Simulation summary

formula & symmetry & system & functional & remark & result & observed \\
\hline
Sb2Se2Te & R-3m & -1% biaxial strain in the (0001) plane & PBE+D3(BJ) & - & calculated smallest direct gap 0.162 eV & - \\
Al$_2$B$_3$N$_4$P & Cm, No. 8 & - & PET-OMAD-S (machine-learned potential) & - & bulk modulus 219 GPa & - \\
PbSb2Te4 & I-4m2 & - & SevenNet-0 (machine-learned potential) & without LO-TO splitting & highest zone-center phonon 100 cm-1 & - \\
Ag$_3$Sb & Pm$\bar{3}$m, No. 221 & - & PW91 & - & volume 20.0 Å³/atom & Ag3Sb (Pmm2): volume 18.69 Å³/atom (diffraction) \\
Ga$_3$AlN$_2$P$_2$ & Cmm2, No. 35 & +1.2% equibiaxial strain in (001) & HSE06+D3(BJ) & - & calculated smallest direct gap 0.492 eV & - \\
Al$_3$PAs$_2$ & Imm2, No. 44 & at 6 gigapascals & PBEsol & - & lowest optical phonon at the zone centre (negative if imaginary) 81.39 cm⁻¹ & - \\
TaSiC$_2$ & P6$_3$mc, No. 186 & at 6 gigapascals & PBE & - & lattice constant a 3.180 Å; lattice constant c 11.02 Å; density 8.016 g/cm³; mean distance to the nearest neighbour 1.949 Å; shortest distance from C to its first shell of neighbours 1.916 Å; longest distance from C to its first shell of neighbours 2.153 Å & - \\
TlAlSSe & R3m, No. 160 & +2.25% biaxial strain parallel to (0001), zero out-of-plane strain & optB88-vdW & - & lowest optical phonon at the zone centre (negative if imaginary) 43.37 cm⁻¹ & - \\
Cd3ZnS4 & Pm & -1% biaxial strain in the (001) plane & HSE06@PBE & - & calculated band gap 2.18 eV & - \\
HfZrSiGeTe$_8$ & - & 2D sheet & r2SCAN & - & electron effective mass 0.36 m_e & - \\
Sr$_4$Fe$_4$O$_{11}$ & Cmmm, No. 65 & uniaxial [001] strain of -1% & r2SCAN & - & lattice constant a 7.691 Å; lattice constant b 10.99 Å; lattice constant c 5.413 Å; density 5.442 g/cm³; mean distance to the nearest neighbour 2.037 Å; shortest distance from Sr to its first shell of neighbours 2.528 Å & Sr4Fe4O11 (Cmmm): a = 7.702, b = 10.974, c = 5.473 Å (diffraction, on the paper's own axes) \\
A15 Nb$_3$Pb & - & - & PW91 & - & calculated band gap 0.00 eV & band gap 0 eV (A15, a metal, no gap) \\
CaZnO$_2$ & I4$_1$/amd, No. 141 & - & optB88-vdW & - & volume 12.0 Å³/atom & - \\
TiBi$_2$AlO$_6$ & R3, No. 146 & - & PBEsol & - & density 8.428 g/cm³; mean distance to the nearest neighbour 2.006 Å; lattice constant a 5.516 Å; lattice constant c 13.21 Å; mean distance from the Ti site to its 6 nearest neighbours 2.017 Å & - \\
Mn$_2$P$_2$O$_7$ & P2$_1$/c, No. 14 & +0.8% equibiaxial strain in (001) & LDA & not the ground state & electron effective mass 2.93 m_e & - \\
GaAl$_3$AsSb$_3$ & Cm, No. 8 & -1% equibiaxial strain in (100) & GLLB-SC & - & hole mass (harmonic mean over directions) 0.190 m_e & - \\
L12 PdCu$_3$ & - & - & r2SCAN & - & density of states within about 0.2 eV of the Fermi level 0.349 states/eV per atom; mean Fermi velocity 6.799 10⁵ m/s & - \\
Au$_2$AsPO$_8$ & C2, No. 5 & +0.5% equibiaxial strain in (001) & PBE & - & lattice constant a 7.918 Å; lattice constant b 6.289 Å; lattice constant c 7.798 Å; density 5.426 g/cm³; mean distance to the nearest neighbour 1.706 Å; shortest distance from As to its first shell of neighbours 1.732 Å & - \\
Ge$_3$Si & R3m, No. 160 & -1.2% equibiaxial strain in (11$\bar{2}$0) & HSEsol & - & calculated smallest direct gap 0.927 eV & - \\
VCr$_2$AlO$_6$ & R3, No. 146 & - & HSE06 & not the ground state & largest spin moment on one atom 2.501 μB & - \\
FeCoNi$_2$ & Pmm2, No. 25 & - & WC & - & magnetic moment 1.40 μB/atom & - \\
MoReSe$_4$ & P$\bar{6}$m2, No. 187 & at 2 gigapascals & PBE+D3(BJ) & - & volume 18.7 Å³/atom & - \\
BaPbH$_6$ & R$\bar{3}$m, No. 166 & at 4 gigapascals & PBEsol & doubtful & density of states within about 0.2 eV of the Fermi level 0.024 states/eV per atom & - \\
Sr$_6$Ru$_2$ZnO$_{12}$ & C2/m, No. 12 & at 6 gigapascals & PET-OMat-S+D3(BJ) (machine-learned potential) & - & volume 13.3 Å³/atom & - \\